{"compound": "HgCuAs", "space_group": "P4/nmm", "system": "at 3 GPa", "method": "PET-MAD-S 1.6 (machine-learned potential)", "volume [Å3/atom]": 17.8}
{"compound": "Nb2O5 (niobium(V) oxide)", "space_group": "Pmmn", "method": "DFT-PBEsol", "volume [Å3/atom]": 13.9, "experiment": "Nb2O5 (C2/c): volume = 11.91 Å³/atom (diffraction)"}
{"compound": "SnZr2MoS8", "space_group": "P3m1", "method": "optB88-vdW", "D(E) averaged from about 0.4 eV below to about 0.4 eV above EF [states/eV per atom]": 0.273}
{"compound": "Zn6Se3TeS2", "space_group": "P2", "method": "HSE06@PBE", "calculated direct band gap [eV]": 1.245}
{"compound": "orthorhombic La2TiO5", "system": "+2.4% uniaxial strain along [100], other dimensions held", "method": "r2SCANh", "calculated VBM–CBM gap [eV]": 4.70}
{"compound": "B5P2As2Sb", "space_group": "Imm2", "method": "SCAN", "ΔEf [eV/atom]": -0.08}
{"compound": "Cs2MnSe2", "space_group": "Ibam", "method": "WC", "maximum atom-resolved spin moment [μ_B]": 4.130}
{"compound": "WO3 (tungsten(VI) oxide)", "space_group": "Pm-3m", "system": "+1% uniaxial strain along [001]", "method": "HSE06@PBE", "calculated direct band gap [eV]": 3.165, "experiment": "unstrained WO3 (P21/c): smallest direct gap = 3.5 eV (direct optical gap, photoelectrochemical)"}
{"compound": "Sc2Al3BN6", "space_group": "Cm", "method": "DFT-r2SCAN", "calculated VBM–CBM gap [eV]": 3.34}
{"compound": "HfZrO4", "space_group": "P-4m2", "system": "+3% uniaxial strain along [110], other dimensions held", "method": "vdW-DF2", "calculated VBM–CBM gap [eV]": 3.81}
{"compound": "InGaSbAs", "space_group": "P3m1", "method": "DFT-PBEsol", "volume [Å3/atom]": 28.5}
{"compound": "ZrTaNbN3", "space_group": "Imm2", "method": "PET-OMat-S (machine-learned potential)", "frequency of the lowest Γ-point optical mode (negative values denote imaginary frequencies) [1/cm]": -120.3}
{"compound": "In2GaAlP4", "space_group": "Cm", "system": "-2% biaxial strain in the (001) plane", "method": "DFT-r2SCAN", "calculated VBM–CBM gap [eV]": 1.62, "experiment": "unstrained Al0.25Ga0.25In0.5P (alloy, F-43m): band gap = 2.25 eV (disordered alloy, at direct-indirect crossover composition)"}
{"compound": "RuPt", "space_group": "P-6m2", "system": "+3% biaxial strain in the (11-20) plane, other dimensions held", "method": "WC", "D(E) averaged from about 0.2 eV below to about 0.2 eV above EF [states/eV per atom]": 1.566, "⟨vF⟩ [10⁵ m/s]": 3.301}
{"compound": "Cd2PtZn", "space_group": "P4/mmm", "system": "-3.6% biaxial strain in the (001) plane", "method": "DFT-PBE", "calculated VBM–CBM gap [eV]": 0.00}
{"compound": "α-B", "space_group": "R-3m", "system": "-0.8% biaxial strain in the (10-10) plane", "method": "PET-MAD-S 1.6 (machine-learned potential)", "strain energy per atom [meV atom⁻¹]": 1.475, "average in-plane stress (tensile positive) [GPa]": -4.054}
{"compound": "ScInN2", "space_group": "C2/m", "system": "+2% biaxial strain in the (001) plane", "method": "DFT-PBEsol", "electron effective mass [m₀]": 0.16}
{"compound": "BN (boron nitride)", "space_group": "P-6m2", "system": "+1% biaxial strain in the (0001) plane", "method": "rev-vdW-DF2", "strain energy per atom [meV atom⁻¹]": 5.695, "average in-plane stress (tensile positive) [GPa]": 10.38}
{"compound": "W2NbSi6", "space_group": "C2/m", "method": "DFT-PBEsol", "D(E) averaged from about 0.2 eV below to about 0.2 eV above EF [states/eV per atom]": 0.248}
{"compound": "ZrMo3Fe3Si6", "space_group": "Cmm2", "system": "at 20 GPa", "method": "DFT-r2SCAN", "remark": "not the ground state", "D(E) averaged from about 0.4 eV below to about 0.4 eV above EF [states/eV per atom]": 0.447, "spin polarisation near the Fermi level [%]": -15.02, "maximum atom-resolved spin moment [μ_B]": 2.285}
{"compound": "InGaSSe", "system": "nanosheet", "method": "PET-OMat-S (machine-learned potential)", "frequency of the lowest Γ-point optical mode (negative values denote imaginary frequencies) [1/cm]": 42.30}
{"compound": "B1 aluminum nitride", "method": "DFT-PBEsol", "volume [Å3/atom]": 8.3, "experiment": "AlN (P63mc): volume = 10.43 Å³/atom (diffraction)"}
{"compound": "Mn2SeTe", "space_group": "C222", "system": "-2% uniaxial strain along [001]", "method": "DFT-PBEsol", "net magnetization [μ_B/atom]": 0.00}
{"compound": "ZrNiGe2", "space_group": "Pmn2_1", "system": "+1% biaxial strain in the (010) plane", "method": "DFT-PBEsol", "cell length a [angstrom]": 3.944, "b lattice parameter [angstrom]": 5.893, "length of lattice vector c [angstrom]": 5.483, "mass per unit volume [g/cm³]": 7.692, "average nearest-neighbor distance [angstrom]": 2.492, "shortest Zr nearest-neighbour distance [angstrom]": 2.719}